Computed values

At the DFT (PBEsol) level, marcasite-type FeSe2 (Pnnm) (uniaxially strained by +2% along [001]) shows a cell volume per atom of 16.1 Å^3/atom. Experimentally, unstrained FeSe2 (Pnnm) has a volume of 16.48 Å³/atom (50 K, diffraction).
According to hybrid DFT (HSE06), GaBNP (P3m1) has a theoretical direct gap Eg,dir of 1.455 eV.
According to DFT (LDA), RuIr (P4/mmm) has a ΔHf of -0.03 eV/atom.
At the PBE0@PBE level, α-GeTe shows a theoretical direct gap Eg,dir of 1.189 eV.
According to DFT (r2SCAN), rocksalt SrSe ((001)-plane biaxial strain: -3%) has a theoretical direct gap Eg,dir of 3.116 eV. In the lab, unstrained SrSe (NaCl type, Fm-3m) shows a smallest direct gap of 4.47 eV (single crystal, 2 K, direct gap at X point).
At the BLYP level, Zn2CaP2 (P-3m1) (uniaxially strained by -1% along [0001]) shows a theoretical band gap Eg of 0.80 eV.
At the HSE06@PBE level, cubic perovskite HgCsF3 (P = 5 GPa) shows a theoretical direct gap Eg,dir of 5.400 eV.
According to DFT (LDA), zinc-blende AlP (F-43m) (+0.8% biaxial strain in the (110) plane) has a lowest Γ-point phonon frequency excluding acoustic modes (imaginary reported as negative) of 436.4 cm⁻¹.
According to PET-OMat-S (machine-learned potential), CuIrW2 (Pmm2) has a ΔHf of 0.02 eV/atom.
According to GW (G₀W₀@LDA), t-ZrO2 (+3% strain along [110], no Poisson relaxation) has a theoretical band gap Eg of 5.40 eV. As measured, unstrained ZrO2 (tetragonal, P42/nmc) has a band gap of 5.8 eV.
According to RPBE, rock-salt TiN (Fm-3m) (+2% uniaxial strain along [111]) has a DOS within ~0.2 eV of EF of 0.452 states/eV per atom, a mean Fermi speed of 6.626 10⁵ m/s, a Drude ħω_p (rms average over x, y and z) of 7.404 eV, an intraband plasma frequency ωp (E ∥ ab) of 7.484 eV, a ħω_p,c of 7.241 eV and an orientation-averaged ρλ product of 6.184 10⁻¹⁶ Ω m². Experiment gives unstrained TiN (Fm-3m) a plasma energy of 7 eV.
According to DFT (PBEsol), In3AlN4 (Cm) has a calculated density of 6.283 g/cc, a nearest-neighbor distance averaged over all atoms of 2.021 Å, a cell parameter a of 12.59 Å, a b lattice parameter of 3.418 Å, a unit-cell edge length c of 5.939 Å and a lattice angle β of the conventional cell of 117.8 degrees.
At the DFT (r2SCAN) level, Pd (Fm-3m) ((001)-plane biaxial strain: +2.25%) shows a cell volume per atom of 15.0 Å^3/atom. Experimentally, unstrained Pd (Fm-3m) has a volume of 14.75 Å³/atom (diffraction).
According to DFT (r2SCAN), AgAl3 (Pm-3m) (remark: doubtful) has a mean Fermi speed of 13.88 10⁵ m/s.
At the DFT (PBEsol) level, rocksalt PbSe shows a G_VRH of 29.45 GPa, a Young's modulus (Voigt–Reuss–Hill average) of 74.70 GPa, a single-crystal elastic constant C11 of 135.3 GPa, a single-crystal elastic constant C12 of 12.93 GPa, a single-crystal elastic constant C44 of 17.18 GPa and a Γ-point frequency of the computational cell's topmost phonon branch of 92.12 cm⁻¹. In experiments on PbSe (Fm-3m), the shear modulus is 25.9 GPa (clausthalite), the Young's modulus is 66.9 GPa (clausthalite), the C11 is 124 GPa (cubic), the C12 is 19.8 GPa (rock salt, 195.8 K) and the C44 is 15.9 GPa (rock salt, 298 K).
At the DFT (r2SCAN) level, VZrC2 (P-6m2) (on the lattice of VTaC2) shows an electron-phonon resistivity at 300 K of 18.6 μΩ cm.
According to vdW-DF-cx, MoNbZrC2 (R3m) has a DOS within ~0.2 eV of EF of 0.299 states/eV per atom.
At the WC level, tetragonal BaO2 (P = 10 GPa) shows a directionally averaged hole effective mass (harmonic mean) of 2.572 m_e.
At the PET-OMat-S (machine-learned potential) level, PbSb2O6-type SrSb2O6 (P-31m) shows a directionally averaged lattice thermal conductivity κL at 300 K of 8.190 W/m-K, a phonon thermal conductivity κph in the plane normal to c at 300 K of 10.41 W/m-K, a c-axis κ_lat at 300 K of 3.742 W/m-K and an average lattice thermal conductivity of the isotopically pure crystal at 300 K of 8.238 W/m-K.
According to DFT (r2SCAN), omega-phase Ti (P = 12 GPa) has a basal-plane ρλ of 12.96 10⁻¹⁶ Ω m² and a ρ × λ parallel to the c axis of 13.83 10⁻¹⁶ Ω m².
According to DFT (PBEsol), Li2NaF3 (Immm) has a mean Na–neighbor distance (6 nearest neighbors) of 2.211 Å.
According to DFT (PBEsol), Al2Nb4CN (P-3m1) has a K0 of 180 GPa.
At the DFT (r2SCAN) level, SrGaSiH (P3m1) (+2.4% biaxial strain in the (0001) plane) shows a theoretical direct gap Eg,dir of 1.011 eV.
According to DFT (PBE), HfSiO4 (I41/amd) (P = 3 GPa) has a cell volume per atom of 11.0 Å^3/atom. As measured, HfSiO4 (I41/amd) at ambient pressure has a volume of 10.73 Å³/atom (diffraction).
According to DFT (r2SCAN), cubic BAs (F-43m) (-1.2% biaxial strain in the (110) plane) has an E(ε) − E(0) of 5.071 meV/atom and a mean biaxial stress (tension positive) of -4.662 GPa.
According to DFT (PBE), B2 CuSc (Pm-3m) has a cell volume per atom of 17.3 Å^3/atom. In the lab, it shows a volume of 17.26 Å³/atom (diffraction).
According to DFT (PBEsol), rocksalt TaC (P = 4 GPa) has a single-crystal elastic constant C44 of 185.0 GPa, a polycrystalline Poisson's ratio ν (Hill average) of 0.234, a longitudinal sound speed in the polycrystalline material of 6.764 km/s, a polycrystalline shear wave velocity of 3.987 km/s and a Debye temperature ΘD from the average sound velocity of 594.8 K. In experiments on TaC (B1, Fm-3m) at ambient pressure, the C44 is 153 GPa (single crystal, ultrasonics). In experiments on TaC (Fm-3m) at ambient pressure, the Poisson's ratio is 0.24 (experiment of Brown et al. 1966). In experiments on TaC (NaCl type, Fm-3m) at ambient pressure, the Debye temperature is 572 K (from elastic constants).
At the GW (G₀W₀@PBE) level, Mg2Si (Fm-3m) shows a theoretical band gap Eg of 0.54 eV. In experiments on it, the band gap is 0.77 eV (extrapolated to 0 K).
According to SevenNet-0 (machine-learned potential), B2 ZnCu ((111)-plane biaxial strain: +2%) has an E(ε) − E(0) of 5.019 meV/atom and a mean biaxial stress (tension positive) of 3.081 GPa.
According to DFT (PBEsol), perovskite AlTi3C has a DOS within ~0.2 eV of EF of 0.582 states/eV per atom, a Drude ħω_p (rms average over x, y and z) of 3.115 eV and an orientation-averaged ρλ product of 15.92 10⁻¹⁶ Ω m².
According to DFT (r2SCAN), Ga2AlP2Sb (I-4m2) has a ΔHf of -0.44 eV/atom.
According to DFT (PBE), rocksalt CaS (Fm-3m) (P = 3 GPa) has a K0 of 69 GPa. As measured, CaS (Fm-3m) at ambient pressure has a bulk modulus of 64 GPa.